How well do first-principles methods describe CeRuSn (C2/m)?

### Net moment
| source | value | notes |
|---|---|---|
| r2SCAN | 0 μB/atom | calculated |
| r2SCAN+rVV10 | 0 μB/atom | calculated |
| expt. | 0.2367 μB | saturation moment per atom, monoclinic CeCoAl-type 3c superstructure, single crystal, along c, 1.8 K, vibrating sample magnetometry |